DFT results

Within r²SCAN, Zr<sub>2</sub>S in P6<sub>3</sub>/mmc, No. 194 is found to have a volume of 20.1 Å³/atom.
Within r²SCAN+rVV10, BeCd<sub>2</sub>ZnAs<sub>8</sub> in P-1, No. 2 is found to have a volume of 23.8 Å³/atom.
Sc4SeS3 in Pm-3m was studied in r²SCAN, where its volume equals 18.4 Å³/atom.
AuAlTe2 in I-42d was studied in r²SCAN, where its volume equals 30.0 Å³/atom.
Within r²SCAN, AcCoO3 in Pm-3m is found to have a volume of 12.2 Å³/atom.
Within r²SCAN+U, CuMo<sub>2</sub>O<sub>7</sub> in P2/c, No. 13 is found to have a volume of 15.3 Å³/atom.
CsKS in F-43m was studied in r²SCAN+rVV10, where its volume equals 35.0 Å³/atom.
Cs<sub>8</sub>HgTl<sub>4</sub>In<sub>6</sub> in R3c, No. 161 was studied in r²SCAN+rVV10, where its volume equals 44.9 Å³/atom.
Within r²SCAN+rVV10, Y3Se4 in Pm-3m is found to have a volume of 26.4 Å³/atom.
ordered K<sub>0.75</sub>Li<sub>0.25</sub>Si in P2<sub>1</sub>/c, No. 14 was studied in r²SCAN, where its volume equals 30.2 Å³/atom.
ordered BaHf<sub>0.125</sub>Ti<sub>0.875</sub>O<sub>3</sub> in I4mm, No. 107 was studied in HSE06, where its volume equals 13.1 Å³/atom.
VCo in Pmma, No. 51 (non-spin-polarized) was studied in r²SCAN, where its volume equals 11.5 Å³/atom.
Within r²SCAN, Mn<sub>2</sub>Fe<sub>3</sub>Al<sub>3</sub> in C2/m, No. 12 is found to have a volume of 12.8 Å³/atom.
Within r²SCAN+rVV10, Tl2TiW2Se6 in P-62m is found to have a volume of 23.1 Å³/atom.
TbIrGe in Pnma, No. 62 was studied in r²SCAN, where its volume equals 18.7 Å³/atom.
Within HSEsol, MgSeO<sub>4</sub> in Cmcm, No. 63 is found to have a volume of 11.9 Å³/atom.
Sc<sub>2</sub>NS in R-3m, No. 166 was studied in r²SCAN, where its volume equals 14.4 Å³/atom.
SnAs<sub>2</sub>S<sub>2</sub> in R-3m, No. 166 was studied in r²SCAN+rVV10, where its volume equals 23.9 Å³/atom.
Within vdW-DF-cx, Cu3Pd2Au4Te12 in P-31m is found to have a volume of 23.3 Å³/atom.
Within r²SCAN, In<sub>6</sub>SnO<sub>7</sub>(OH)<sub>7</sub> in P1, No. 1 is found to have a volume of 10.2 Å³/atom.
Li<sub>4</sub>MgZn<sub>12</sub>Al<sub>12</sub> in I-43m, No. 217 was studied in r²SCAN, where its volume equals 15.3 Å³/atom.
YZr<sub>6</sub>N<sub>8</sub> in Fm-3m, No. 225 was studied in r²SCAN, where its volume equals 12.8 Å³/atom.
Within r²SCAN, Fe2Ni3Al in Cmmm is found to have a volume of 11.4 Å³/atom.
Rb<sub>2</sub>SnTe<sub>4</sub> in Pnma, No. 62 was studied in r²SCAN, where its volume equals 40.8 Å³/atom.
Within r²SCAN+U, LaBiAl<sub>2</sub>Mo<sub>2</sub>O<sub>12</sub> in Pc, No. 7 is found to have a volume of 11.8 Å³/atom.
ordered ScTe<sub>0.8</sub>Se<sub>0.2</sub> in I4/mmm, No. 139 was studied in r²SCAN+rVV10, where its volume equals 24.3 Å³/atom.
Within r²SCAN, TiSe in P63/mmc is found to have a volume of 17.2 Å³/atom. When TiSe (Pnma) is measured, the volume is 17.56 Å³/atom (diffraction).
Ba4PdAs2 in Cc was studied in r²SCAN+rVV10, where its volume equals 34.1 Å³/atom.
Within r²SCAN+rVV10, Ca2PtInGaAs3 in P3m1 is found to have a volume of 23.6 Å³/atom.
Within r²SCAN, monoclinic Rh8ZnGeSi2 in Pm, #6 is found to have a volume of 13.4 Å³/atom.
Within r²SCAN, Ba<sub>3</sub>V<sub>2</sub>S<sub>8</sub> in I-43d, No. 220 is found to have a volume of 29.3 Å³/atom.
Within r²SCAN, Sc<sub>4</sub>SbSeBr<sub>4</sub> in P2/c, No. 13 is found to have a volume of 26.4 Å³/atom.